Calculations on AgAlSSe (Cc) (-1.5% biaxial strain in the (010) plane) with PBEsol+D3(BJ) yield an electron effective mass of 0.17 m_e.

Calculations on TaNbC2 (P-6m2) (at 10 GPa) with PET-OMAD-S (machine-learned potential) yield a mean atomic volume of 12.4 A^3/atom.

With r2SCAN, we obtain for PtAs2 (Pa-3) a mean atomic volume of 18.1 A^3/atom. Experiment gives it a volume of 17.70 Å³/atom (diffraction).

With LDA, we obtain for monoclinic InYSc4N6 (Pm, #6) a harmonic mean of the directional hole effective masses of 0.392 m_e.

Calculations on trigonal TaHfS3Se (P3m1, #156) (ε = -2.25% along [1-100], all other strain components zero) with LDA yield a theoretical VBM–CBM gap of 0.00 eV.

Calculations on monoclinic SnHfO4 (P2_1/c, #14) (fixed HfVO4 cell) with PBE yield a theoretical VBM–CBM gap of 3.34 eV.

Calculations on c-Si with LDA yield a theoretical VBM–CBM gap of 0.45 eV. Measurements on it find a band gap of 1.1 eV (diamond structure, 0 K).

With PBE, we obtain for monoclinic NbTaO5 (Pm, #6) ((010) biaxial strain, ε∥ = +2%, ε⊥ = 0) a strain energy Es of 15.51 meV/atom and a mean biaxial stress (tension positive) of 8.348 GPa.

With AM05, we obtain for TaNb2CO2 (Cm) a formation enthalpy of -1.29 eV per atom.

Calculations on CaZn5 (F-43m) with PBE (remark: doubtful) yield a DOS at EF of 0.382 states/eV per atom.

Calculations on tetragonal Ga4PAs2Sb (I-42m, #121) with PBEsol yield a bulk modulus B of 68 GPa.

With PBE, we obtain for trigonal MoHfN2 (P-3m1, #164) a mean atomic volume of 11.0 A^3/atom.

With r2SCAN+rVV10, we obtain for trigonal Ge2SbInS5 (P3m1, #156) a Voigt–Reuss–Hill shear modulus of 18.78 GPa, a Hill Young's modulus EH of 48.50 GPa, a stiffness matrix element C11 of 93.58 GPa, a stiffness matrix element C12 of 48.39 GPa, a stiffness matrix element C13 of 25.17 GPa and a stiffness matrix element C33 of 32.02 GPa.

Calculations on a nanosheet of VSSe with PBE (remark: doubtful) yield a mean density of states in a window of roughly ±0.2 eV centred on EF of 0.440 states/eV per atom.

Calculations on tetragonal Pb5C2Ge3 (I-4m2, #119) with PBEsol yield a mean atomic volume of 25.8 A^3/atom.

Calculations on hexagonal GaN with PBE yield a mean atomic volume of 11.9 A^3/atom. Experiment gives it a volume of 11.52 Å³/atom (diffraction).

With PBE+D3(BJ), we obtain for trigonal Ga4Se3S (P3m1, #156) a Voigt–Reuss–Hill shear modulus of 19.67 GPa, a Hill Young's modulus EH of 48.98 GPa, a stiffness matrix element C11 of 96.78 GPa, a stiffness matrix element C12 of 24.80 GPa and a stiffness matrix element C13 of 9.93 GPa.

Calculations on SiSn (R3m) with r2SCAN yield a mean density of states in a window of roughly ±0.4 eV centred on EF of 0.121 states/eV per atom.

Calculations on orthorhombic ZnCdTe2 (Pmm2, #25) ((001) in-plane biaxial strain of +0.5%) with PET-MAD-S 1.6 (machine-learned potential) yield a strain energy Es of 0.257 meV/atom and a mean biaxial stress (tension positive) of 0.255 GPa.

Calculations on rhombohedral Al2CuCo2 (R-3m, #166) ((0001) in-plane biaxial strain of -2.4%) with EAM (force field) yield a strain energy Es of 8.275 meV/atom and a mean biaxial stress (tension positive) of -4.463 GPa.

With r2SCAN, we obtain for rhombohedral LuNaSe2 (R-3m, #166) (fixed NaLuS2 cell) (remark: without LO-TO splitting) a highest phonon wavenumber at q = 0 (without LO–TO splitting) of 229 cm^-1.

With rigid-ion Morse (force field), we obtain for orthorhombic TiSiO4 (Cmmm, #65) (remark: without LO-TO splitting) a highest phonon wavenumber at q = 0 (without LO–TO splitting) of 953 cm^-1.

With LDA, we obtain for tetragonal Co2AgNi (P4/mmm, #123) a total magnetic moment per atom of 0.99 Bohr magnetons per atom.

With PBEsol, we obtain for rhombohedral SnCdPAs (R3m, #160) a cell length a of 4.247 Å, a c-axis length of 20.61 Å, a crystallographic density Dx of 5.215 g cm⁻³, an average nearest-neighbour interatomic distance of 2.567 Å, a d_min(P–first shell) of 2.598 Å and a maximum distance from P to its first-shell neighbors of 2.646 Å.

With PET-MAD-S 1.6+D3(BJ) (machine-learned potential), we obtain for w-InN a lowest zone-center optical phonon frequency (negative if imaginary) of 87.36 cm^-1.

Calculations on tetragonal NbTi3ZrN5 (I4mm, #107) ((001) in-plane biaxial strain of +3%) with LDA yield a mean density of states in a window of roughly ±0.2 eV centred on EF of 0.477 states/eV per atom.

With PBEsol, we obtain for ScNbO2 (R-3m) a mean atomic volume of 10.7 A^3/atom.

With PBEsol, we obtain for trigonal MoSi3C4 (P3m1, #156) (under +4.5% shear between [11-20] and [1-100]) an average nearest-neighbour interatomic distance of 1.890 Å, a d_min(Si–first shell) of 1.871 Å and a maximum distance from Si to its first-shell neighbors of 1.918 Å.

With PBE, we obtain for orthorhombic TiZrPb2O6 (Pmm2, #25) ((100) in-plane biaxial strain of -1.5%) a theoretical min. direct gap of 2.551 eV.

Calculations on orthorhombic HfTiO4 (Cmmm, #65) with LDA yield a mean atomic volume of 11.1 A^3/atom.

Calculations on rhombohedral TaAgO3 (R-3c, #167) (+1.5% strain applied along the [0001] axis) with LDA yield a harmonic mean of the directional hole effective masses of 1.480 m_e, a strain energy Es of 1.262 meV/atom and a uniaxial stress σ (positive in tension) of 2.420 GPa.

With TPSS, we obtain for WRu3O8 (Pmmm) (+1% biaxial strain in the (001) plane, other dimensions held) a mean density of states in a window of roughly ±0.4 eV centred on EF of 0.733 states/eV per atom.